formula & space group & case & method & formation energy [eV/atom] & measured \\
\hline
N1 O1 P1 & Cc, No. 9 & - & HSE & -1.22 & N1 O1 P1 (alloy, I-42d): formation enthalpy = -371.7 kJ/mol (298 K, high-temperature solution calorimetry in sodium molybdate melt) \\
Ge3 La1 Mn1 & I4mm, No. 107 & - & r²SCAN & -0.44 & - \\
As1 I1 Se1 & P3m1, No. 156 & - & r2SCAN+rVV10 & -0.15 & - \\
B4 Er1 Ir4 & P4_2/n, No. 86 & - & GGA-PBE & -0.54 & - \\
Pt2 Ti1 & Immm, No. 71 & - & r²SCAN & -0.94 & - \\
CsBiS2 & P63/mmc & - & r2SCAN+rVV10 & -0.94 & - \\
Al1 La3 & Cmcm, No. 63 & - & GGA-PBE & -0.16 & - \\
Li1 Lu2 Na1 O4 & R3m, No. 160 & - & HSE & -2.92 & - \\
Na3 Ni2 O5 & C2/m, No. 12 & - & r²SCAN & -1.34 & - \\
Co3 Mn4 O8 & R-3m, No. 166 & - & r2SCAN+U & -1.68 & - \\
Fe1 Mn1 O2 & R-3m, No. 166 & - & r²SCAN & -1.53 & - \\
Nb2Ni3Si Laves phase & - & - & r²SCAN & -0.50 & - \\
BaFeCu5As2 & P4/mmm & - & r2SCAN+rVV10 & -0.32 & - \\
LiBaSb & P63/mmc & - & HSEsol & -1.11 & - \\
Cl2 La1 & I4/mmm, No. 139 & - & GGA-PBE & -2.14 & - \\
Nd1 Rb1 S2 & R-3m, No. 166 & - & GGA-PBE & -1.83 & - \\
La1 Mn3 Ni3 & P6_3/mmc, No. 194 & - & r²SCAN & -0.17 & - \\
Fe1 Lu6 Sn2 & P-62m, No. 189 & - & r²SCAN & -0.42 & - \\
MgRh2Cu & Fm-3m & - & GGA-PBE & -0.12 & - \\
Sr3Tc2O5(OH)4 & C2 & - & r2SCAN+rVV10 & -2.05 & - \\
Lu1 Se2 Tl1 & R-3m, No. 166 & - & HSEsol & -1.50 & - \\
Hg1 N1 Th3 & Pm-3m, No. 221 & - & r²SCAN & -0.75 & - \\
Ag1 Br5 Pb2 & C2/c, No. 15 & - & GGA-PBE & -0.77 & - \\
CsNa3TiS4 & P-43m & - & r2SCANh & -1.51 & - \\
Ag6 Al2 O9 Si2 & P1, No. 1 & - & r²SCAN & -1.84 & - \\
Mn1 Ni1 O4 Ti1 & Imma, No. 74 & - & GGA-PBEsol & -1.92 & - \\
La6Ga2As7 & R-3 & no spin & r²SCAN & -1.50 & - \\
Ba2AuC2 & C2/m & - & GGA-PBE & -0.20 & - \\
Li3 O5 Ti2 & C2/m, No. 12 & without spin polarization & r²SCAN & -2.86 & - \\
Ga1 Li1 Mg4 O6 & P3_112, No. 151 & - & HSE & -2.54 & - \\
Co4 Fe3 Ir1 & Im-3m, No. 229 & - & r²SCAN & -0.14 & - \\
Cl3 Li1 V1 & P-31m, No. 162 & - & r2SCAN+U+rVV10 & -1.77 & - \\